Simulation summary

Formula  Symmetry  System  observed  Method  Remark  Result
Be5Al6O14  P21  -  -  r²SCAN  -  electronic contribution to the dielectric constant from r2SCAN 3.00
Nd2O6W  No. 19  -  Nd2O6W (monoclinic, scheelite-related, C2/c): density = 7.55 g/cm³ (single crystal, X-ray density, X-ray diffraction)  r2SCAN+U  -  theoretical density 7.36 g/cc; ΔE vs. competing phases -40 meV atom⁻¹
Cd2Te3O8  C2/c  (111) surface  -  r²SCAN  -  surface energy per unit area 0.38 J m⁻²
FePt2SbO8  Immm  -  -  r2SCAN+U  -  net magnetic moment μ 0.00 μB per atom
GeSe  No. 36  (100) slab  GeSe (orthorhombic layered, Pnma): ionisation energy = 5.12 eV ((100) face, UPS)  r2SCAN+rVV10  -  valence band maximum below the vacuum level 4.84 eV
Zn3MoN4  P-43m  temperature: 300, mass of: Mo, mass: 183.8  -  Boltzmann equation in PET-MAD, on a structure that the potential relaxed and DFT didn't, with Mo's mass set to 183.8  -  average lattice thermal conductivity at 300 K from the Boltzmann transport equation (machine-learned potential, mass of one element changed) 49.40 W m-1 K-1; largest principal value of the MLIP-BTE lattice thermal conductivity tensor at 300 K after mass substitution on one element 49.40 W m-1 K-1; lowest directional κL at 300 K from the phonon Boltzmann transport equation using a machine-learning interatomic potential, with one element's mass modified 49.40 W m-1 K-1; ratio of κph along the most conductive direction to that along the least conductive at 300 K with one element assigned a different mass (Boltzmann transport, ML force field) 1.00; average isotopically pure lattice thermal conductivity at 300 K (BTE, machine-learning potential, atomic mass of one element changed) 61.07 W m-1 K-1; mean relative phonon linewidth at 300 K (BTE, machine-learning potential, one element's mass changed) 0.39 %
PbCoSiO4  P21  -  -  r2SCAN+U  -  ΔEf -2.11 eV atom⁻¹
YI3  R-3c  -  -  HSE06  -  computed minimum direct band gap 3.60 eV
Al2Li2O9Ta2  No. 165  -  -  r²SCAN  -  net magnetic moment μ 0.00 μB per atom
AsCs3Te3  No. 15  -  -  r2SCAN+rVV10  -  net magnetic moment μ 0.00 μB per atom
C2N7Na5  No. 139  (001) slab  -  r²SCAN  may be polar  surface energy per unit area 0.99 J m⁻²
Al4PtSi2Sr  No. 123  -  -  r²SCAN  -  theoretical density 4.99 g/cc; ΔE vs. competing phases -38 meV atom⁻¹; cohesive energy (E_coh) 4.52 eV atom⁻¹; DOS at EF 0.18 per eV per atom
TaPt3  Pmmn  -  -  r²SCAN  -  net magnetic moment μ 0.00 μB per atom
O4Sr2Zr  No. 61  -  -  r²SCAN  -  cell volume per atom 15.4 Å^3/atom
ordered GeSe0.75S0.25  No. 2  (001) slab  -  r2SCAN+rVV10  -  surface energy per unit area 0.25 J m⁻²
Ge5Y3  No. 43  -  -  Meep, on r2SCAN  -  contrast for dense lines and spaces on the mask 92.4 %; mask ΔBF between two pitches 11.0 nm